Simulation summary

In2Ga3AlN6 (space group Cm), -1.5% biaxial strain in the (001) plane by DFT (PBEsol) -> calculated smallest valence-to-conduction band gap at the same k-point 1.031 eV
gamma-TaNO, -0.5% [010] uniaxial strain by SevenNet-0 (machine-learned potential) -> average volume per atom 14 A^3/atom [measured: unstrained TaNO (C2/m): volume = 13.51 Å³/atom (diffraction)]
tetragonal Mg₂FeVO₆ (space group P4/mmm) by DFT (PBEsol) -> average volume per atom 10 A^3/atom
tetragonal Fe₂Co₂N (space group P4/mmm), -1.6% equibiaxial strain in (001) by DFT (PBE) -> average volume per atom 10 A^3/atom
trigonal ZrSi₃C₂Ge₂ (space group P3m1) by rVV10 -> formation energy 0.2 eV per atom
rhombohedral Al₈P₄Sb₃As (space group R3m), -4.5% equibiaxial strain in (0001) by DFT (PBEsol) -> average volume per atom 22 A^3/atom
monoclinic YScGa₄N₆ (space group Cm) by mBJ (remark: doubtful) -> orientationally averaged effective hole mass (harmonic average) 1.524 m_0
Li7SbO6 (space group R3) by DFT (PBEsol) -> average volume per atom 9 A^3/atom [measured: volume = 9.05 Å³/atom (diffraction)]